First-principles data

BEEF-vdW run on tetragonal O2 Sr1 in P42/mnm finished: volume = 16.1 Å³/atom; vs observed: O2 Sr1 (I4/mmm): volume 13.76 Å³/atom (diffraction)
DFT-LDA run on tetragonal Cd2 Hg1 S3 in I-4m2 finished: volume = 24.1 Å³/atom
DFT (r2SCAN) run on tetragonal Cs2 I1 K1 O1 in P4/mmm finished: volume = 37.6 Å³/atom
DFT (r2SCAN) run on rhombohedral F6 Fe1 Ni1 in R-3 finished: volume = 11.5 Å³/atom
DFT (PBEsol) run on rhombohedral Au2 Cd3 in R-3m finished: volume = 18.7 Å³/atom
MS0 run on trigonal Hf1 N2 Zn1 in P3m1 finished: volume = 12.0 Å³/atom
SCAN run on tetragonal Al1 N2 Sc1 in P-4m2 finished: volume = 12.3 Å³/atom
PET-OMat-S (machine-learned potential) run on orthorhombic Ag1 Mo1 in Amm2 finished: volume = 17.0 Å³/atom
DFT (r2SCAN) run on monoclinic K1 Pb2 Rb1 S3 in Cm finished: volume = 33.4 Å³/atom
hybrid DFT (HSE06) run on trigonal Cu1 Ni1 Ru1 in P3m1 finished: volume = 12.1 Å³/atom
HISS run on NbV2In in P4/mmm finished: volume = 16.2 Å³/atom
DFT (r2SCAN) run on orthorhombic Ag1 Cu1 La4 Mg6 in Fmm2 finished: volume = 26.6 Å³/atom
DFT-LDA run on γ-TiAl in P4/mmm finished: volume = 15.3 Å³/atom
MACE-MPA-0 (machine-learned potential) run on tetragonal Mg2 Ni1 Rh1 in P4/mmm finished: volume = 14.8 Å³/atom
SevenNet-0 (machine-learned potential) run on orthorhombic Ni1 Si2 Ta2 in Immm finished: volume = 14.3 Å³/atom
DFT (r2SCAN) run on orthorhombic Nb1 Si6 V2 in C222 finished: volume = 13.2 Å³/atom
r2SCAN+rVV10 run on tetragonal Al4 Co1 Fe2 Mn5 in I4mm finished: volume = 13.0 Å³/atom
DFT (PBEsol) run on TlSe-type InGaTe2 in I4/mcm finished: volume = 28.5 Å³/atom
SevenNet-l3i5 (machine-learned potential) run on BiTlF6 in R-3 finished: volume = 19.5 Å³/atom
DFT-LDA run on orthorhombic Au1 Y1 in Cmcm finished: volume = 22.4 Å³/atom; vs observed: Au1 Y1 (Pm-3m): volume 22.54 Å³/atom (diffraction)
DFT (PBEsol) run on orthorhombic Au4 Ga1 La2 Sn1 Zn2 in C222 finished: volume = 21.3 Å³/atom
DFT (PBEsol) run on orthorhombic Al1 In3 P3 Sb1 in Pmm2 finished: volume = 26.1 Å³/atom
DFT (r2SCAN) run on orthorhombic Ag1 Au3 Ca4 P4 in Imm2 finished: volume = 20.8 Å³/atom
AM05 run on BaMg6Al2 in P4/mmm finished: volume = 24.8 Å³/atom
MACE-MPA-0 (machine-learned potential) run on tetragonal Cd1 Pb1 Sb2 in I-42d finished: volume = 36.6 Å³/atom
r2SCAN-L run on D03 Fe3Ga finished: volume = 11.9 Å³/atom; vs observed: Fe3Ga (Pm-3m): volume 12.67 Å³/atom (diffraction)
DFT (PBEsol) run on W2MoB2 in P4/mbm finished: volume = 11.3 Å³/atom
SevenNet-l3i5 (machine-learned potential) run on tetragonal Ba1 Li2 O4 Ti1 in I-42m finished: volume = 13.7 Å³/atom
DFT (r2SCAN) run on monoclinic Al2 In2 N3 Sb1 in Pm, biaxial ε∥ = -1.5%, (100) plane finished: volume = 16.3 Å³/atom
DFT (r2SCAN) run on In5GaP5As in Pmm2 finished: volume = 25.2 Å³/atom
PET-OMat-S (machine-learned potential) run on anhydrite (CaSO4) in Cmcm, +0.8% axial strain in the [100] direction finished: volume = 13.3 Å³/atom; vs observed: unstrained CaSO4 (Cmcm): volume 12.73 Å³/atom (diffraction)
DFT (r2SCAN) run on Ta10MoW in C2/m finished: volume = 17.6 Å³/atom